First-principles data

| crystal | symmetry | case | method | theoretical band-gap energy [eV] | experiment |
|---|---|---|---|---|---|
| tetragonal MnCaAsH | P4/nmm, #129 | - | HSE06 | 1.15 | - |
| Sr2MgH6 | P-3m1 | - | G0W0 with spin-orbit coupling | 4.87 | - |
| monoclinic Rb$_2$Si$_2$O$_5$ | C2/c, #15 | - | HSE06 | 5.93 | - |
| cubic Sr$_3$Ir$_4$Zn$_4$ intermetallic | I$\bar{4}$3m, #217 | - | PBEsol | 0.00 | - |
| monoclinic La$_3$ONS$_2$ | C2/m, #12 | - | r2SCAN | 2.28 | - |
| rhombohedral KNa$_4$LiBi$_2$ intermetallic | R$\bar{3}$m, #166 | - | HSE06 | 0.43 | - |
| tetragonal potassium thallium chloride (KTlCl$_4$) | I4$_1$/a, #88 | - | HSE06 | 3.51 | - |
| CaCdZnP2 | No. 11 | - | G0W0 with spin-orbit coupling | 1.59 | - |
| orthorhombic GaSbO$_4$ | Pnc2, #30 | - | HSE06 | 3.22 | - |
| cubic Sc$_2$RuIn intermetallic | Fm$\bar{3}$m, #225 | - | PBE | 0.00 | - |
| orthorhombic rubidium palladium hydride (Rb$_3$Pd$_2$H$_5$) | Immm, #71 | - | r2SCAN+rVV10 | 0.00 | - |
| Na2GeO3 | Cmc21 | - | HSE06 | 4.97 | - |
| orthorhombic KP$_2$N$_3$F$_2$ | Pnc2, #30 | - | an optimally tuned hybrid | 7.93 | - |
| orthorhombic actinium scandium sulfide (AcScS$_3$) | Pnma, #62 | - | r2SCAN | 0.81 | - |
| NbS$_3$-I | - | - | HSE06 | 1.02 | band gap = 1.0 eV (photoconduction edge) |
| tetragonal LuAsO$_4$ | I4$_1$/amd, #141 | - | HSE06 | 6.02 | - |
| orthorhombic AgNO$_2$ | Imm2, #44 | - | HSE06+D3 | 3.17 | - |
| rhombohedral sodium tin chloride (NaSnCl$_3$) | R3c, #161 | - | DD-r2SCANH with spin-orbit coupling | 5.43 | - |
| Li4MgN2 | I41/amd | - | r2SCAN | 1.83 | - |
| Suzuki-type MgLi$_6$Br$_8$ | Fm$\bar{3}$m, #225 | - | DD-RSH-CAM with spin-orbit coupling | 7.40 | - |
| orthorhombic TlZnMoO$_5$H | Pnma, #62 | start: r²SCAN | GW (G0W0@r2SCAN) | 4.94 | - |
| WS2 | P-6m2 | - | HSE06 | 1.93 | WS2 (P-6m2): optical gap = 2.0 eV (film, 1 layer, photoluminescence) |
| rhombohedral rubidium sodium lead oxide (Rb$_3$NaPb$_4$O$_6$) | R3, #146 | - | HSE06 | 2.50 | - |
| 2H-MoS$_2$ | P6$_3$/mmc, #194 | - | HSE06 | 1.44 | - |